Computed values

TiSe2 (titanium selenide) in P4_2/nmc, tetragonal (under 8 GPa) was studied in GFN1-xTB (tight binding) (remark: doubtful; without LO-TO splitting), where its top optical phonon equals 215 cm⁻¹.
Within PET-MAD-S 1.6 (machine-learned potential), HgMg5S3Te3 in P3m1, trigonal is found to have an elastic constant C44 of 13.17 GPa, a Poisson's ratio (Hill average) of 0.335, a longitudinal speed of sound in a polycrystal of 4.089 km/s, a transverse speed of sound in a polycrystal of 2.038 km/s and an elastic Debye temperature of 223.1 K.
As measured, unstrained Tl2SnCl6 (Fm-3m) has a volume of 27.53 Å³/atom (diffraction). Within PET-MAD-S 1.6 (machine-learned potential), Tl2SnCl6 (thallium tin chloride) in Fm-3m, cubic (+1.6% biaxial strain parallel to (110)) is found to have a volume of 28.6 Å³ per atom.
Within GGA-PBEsol, MgB12C2 in R-3m is found to have a volume of 7.7 Å³ per atom.
rocksalt KH was studied in GGA-PBE, where its theoretical band gap equals 3.44 eV.
Cu5Cl4Br in I4/mmm, tetragonal was studied in r²SCAN, where its theoretical smallest direct gap equals 1.714 eV.
CrAgSSe in R3m, rhombohedral was studied in GGA-PBE, where its net moment equals 0.75 μB per atom.
LaLuAl2O6 (lanthanum lutetium aluminum oxide) in R32, rhombohedral was studied in r²SCAN, where its theoretical band gap equals 5.58 eV.
MoWSSe3 in P3m1, trigonal (+2% biaxial strain parallel to (0001)) was studied in LDA, where its theoretical smallest direct gap equals 1.231 eV.
Within LDA, V2Te3 (vanadium telluride) in R-3, rhombohedral (using the Cr2Te3 cell parameters) is found to have a theoretical band gap of 0.00 eV.
Within MACE-MPA-0 (machine-learned potential), CuPt-ordered AlInP2 in R3m, rhombohedral is found to have a volume of 23.6 Å³ per atom.
Ag6InSn in Pmm2 was studied in GGA-PBE, where its density equals 9.222 g/cm³, its mean distance to the nearest neighbour equals 2.940 Å, its lattice constant a equals 3.090 Å, its lattice constant b equals 9.540 Å and its mean distance from the Ag site to its 12 nearest neighbours equals 3.027 Å.
Within GGA-PBEsol, a freestanding sheet of SnGeTe2 (under an in-plane biaxial strain of +4%) is found to have a lowest optical phonon at the zone centre (negative if imaginary) of 45.96 cm⁻¹.
Within PBE+D3(BJ), SnPtS4 (tin platinum sulfide) in P2/m, monoclinic is found to have a volume of 20.0 Å³ per atom.
A sheet of SrBiSe2F was studied in HSE06@PBE, where its theoretical smallest direct gap equals 0.982 eV.
GaScO3 in R3c (on the lattice of GaAlO3) was studied in GGA-PBE (remark: doubtful), where its hole mass (harmonic mean over directions) equals 1.985 m_e.